Computed values

crystal & symmetry & case & measured & theory & remark & result \\
\hline
Ba$_{4}$AsCl$_{5}$ & Immm & - & - & hybrid DFT (HSE06) & - & theoretical electronic band gap 2.29 eV \\
Ga$_{2}$Al$_{5}$As$_{4}$Sb$_{3}$ & R3m & - & - & DFT (LDA) & - & mean atomic volume 24.8 Å3/atom \\
BaRuP & P4/nmm & - & - & r²SCAN+D3(BJ) & - & formation enthalpy -0.97 eV/atom \\
Sr2ScNbO6 & C2/m & - & - & MACE-MPA-0+D3(BJ) (machine-learned potential) & - & formation enthalpy -3.33 eV/atom \\
hexagonal Fe$_{3}$Sn & - & under uniaxial strain of +1% in the [1$\bar{1}$00] direction, other dimensions fixed & unstrained Fe3Sn (P63/mmc): ordered moment 2.2 μB (for Fe, saturation magnetisation) & hybrid DFT (HSE06) & - & electronic density of states near the Fermi level (within about 0.2 eV) 0.313 states/eV per atom; spin polarization P close to the Fermi level -23.41 %; largest single-site spin moment (m$_{max}$) 3.087 μB; elastic strain energy 0.667 meV/atom; applied uniaxial stress (σ > 0 for tension) 1.461 GPa \\
Cs6OPo2 & P-3m1 & - & - & DFT-PBEsol & - & directionally averaged hole effective mass (harmonic mean) 0.937 m_0; Voigt–Reuss–Hill shear modulus 7.01 GPa; VRH Young's modulus 17.84 GPa; c$_{11}$ 26.12 GPa; c$_{12}$ 7.82 GPa \\
TiV$_{2}$TaC$_{4}$ & R3m & - & - & DFT (r2SCAN) & - & theoretical electronic band gap 0.00 eV \\
Mg3ZnO4 & Pmmm & +2.4% biaxial strain in the (001) plane, other dimensions held & - & HSE06+BSE & - & refractive index n at 589 nm with electron-hole interaction 1.953 \\
La$_{2}$ZnIn & Pmm2 & - & - & SOGGA & - & mean atomic volume 26.1 Å3/atom \\
Sc$_{2}$AsSe & P4/mmm & - & - & DFT (LDA) & - & Debye temperature from elastic constants 425.0 K \\
Nb3CrC4 & Pm-3m & - & - & r²SCAN+SOC & doubtful & alloy formation enthalpy from the Fm$\bar{3}$m parent compounds NbC and CrC 8.810 meV/atom \\
BeSe & P42/mnm & - & - & N12 & - & mean atomic volume 17.3 Å3/atom \\
PdGaSn & F$\bar{4}$3m & - & - & DFT-PBEsol & - & bulk modulus 98 GPa \\
Cd$_{6}$MgTe$_{7}$ & R3m & - & - & DFT-PBEsol & - & c$_{13}$ 27.55 GPa; c$_{33}$ 65.54 GPa; c$_{44}$ 11.89 GPa; Poisson's ratio (Hill) 0.347; polycrystalline longitudinal sound velocity 3.257 km/s; aggregate shear-wave velocity V$_{S}$ 1.575 km/s \\
VMn$_{3}$Sn$_{2}$C$_{2}$ & P3m1 & cell parameters taken from VMn$_{3}$Ga$_{2}$C$_{2}$ & - & DFT (LDA) & doubtful & electronic density of states near the Fermi level (within about 0.2 eV) 0.667 states/eV per atom; spin polarization P close to the Fermi level -19.07 %; largest single-site spin moment (m$_{max}$) 1.627 μB \\
NaYSSe & R3m & - & - & DFT (r2SCAN) & - & average κ$_{L}$ at 300 K 3.747 W m-1 K-1; κ$_{L}$ (⊥ c, 300 K) 4.902 W m-1 K-1; c-axis κ$_{lat}$ at 300 K 1.438 W m-1 K-1; average lattice thermal conductivity of the isotopically pure crystal at 300 K 3.797 W m-1 K-1 \\
NaRb$_{2}$TlCl$_{6}$ & R$\bar{3}$ & - & - & DFT (r2SCAN) & without LO-TO splitting & highest phonon wavenumber at q = 0 (without LO–TO splitting) 270 cm-1 \\
Mg$_{2}$ScPd$_{3}$ & P4/mmm & -1.5% [110] uniaxial strain & - & DFT-PBEsol & - & electronic density of states near the Fermi level (within about 0.2 eV) 0.457 states/eV per atom; applied uniaxial stress (σ > 0 for tension) -2.173 GPa \\
PtZn$_{2}$ & P$\bar{3}$m1 & cell parameters taken from PtAu$_{2}$ & - & hybrid DFT (HSE06) & - & wavenumber of the lowest-lying optical phonon at the Brillouin zone centre (negative if imaginary) 63.52 cm-1 \\
MgCu$_{2}$GeTe$_{3}$Se & Cm & cell parameters taken from MgCu$_{2}$SiTe$_{3}$Se & - & PET-OMat-S (machine-learned potential) & without LO-TO splitting & highest phonon wavenumber at q = 0 (without LO–TO splitting) 275 cm-1 \\
YHfPt4Si2 & P-6m2 & - & - & DFT (r2SCAN) & - & intrinsic resistivity at 300 K 12.6 μΩ·cm \\
ScZrZn & P4/nmm & cell parameters taken from ScZrAl & - & DFT (r2SCAN) & - & ρλ along the c-axis 24.23 10⁻¹⁶ Ω m² \\
MgSc$_{2}$HfN$_{4}$ & P2/m & under uniaxial strain of +3% in the [100] direction, other dimensions fixed & - & DFT (r2SCAN) & - & average nearest-neighbor distance 2.245 Å; minimum distance from Sc to its nearest neighbors 2.235 Å; distance from scandium to the furthest atom in its first coordination sphere 2.314 Å \\
Ba2Zn2SiPb & P-6m2 & +1.5% shear strain between [1-100] and [11-20] & - & hybrid DFT (HSE06) & - & wavenumber of the lowest-lying optical phonon at the Brillouin zone centre (negative if imaginary) 50.31 cm-1 \\
CdAu$_{2}$Zn & P4/mmm & - & - & WC & doubtful: it relaxed to a cell whose proportions differ from the given one's by over 8% & mean atomic volume 17.0 Å3/atom \\
Pd & Fm-3m & +0.8% biaxial strain in the (110) plane & unstrained Pd (Fm-3m): band gap 0 eV (a metal, no gap) & WC & - & theoretical electronic band gap 0.00 eV \\
InAl$_{4}$As$_{2}$Sb$_{3}$ & Cm & - & - & DFT-PBEsol & doubtful & effective mass of electrons 0.25 m_0 \\
Cr$_{6}$N & P$\bar{3}$1m & - & - & DFT-PBEsol & - & electronic density of states near the Fermi level (within about 0.2 eV) 1.131 states/eV per atom \\
Na$_{3}$VH$_{6}$ & R$\bar{3}$ & - & - & hybrid DFT (HSE06) & doubtful: the run may have ended in a false, metastable or unconverged electronic or spin state & formation enthalpy -0.16 eV/atom \\
Na3Ba2CaP2Sb & Amm2 & - & - & DFT (r2SCAN) & - & mean atomic volume 28.5 Å3/atom \\
B$_{5}$N$_{2}$P$_{2}$As & I$\bar{4}$m2 & under uniaxial strain of -3% in the [001] direction, other dimensions fixed & - & vdW-DF-cx & - & theoretical E$_{g}$ (direct) 0.198 eV \\
AgGa3As2Te2 & P-4m2 & - & - & hybrid DFT (HSE06) & - & mean atomic volume 26.7 Å3/atom \\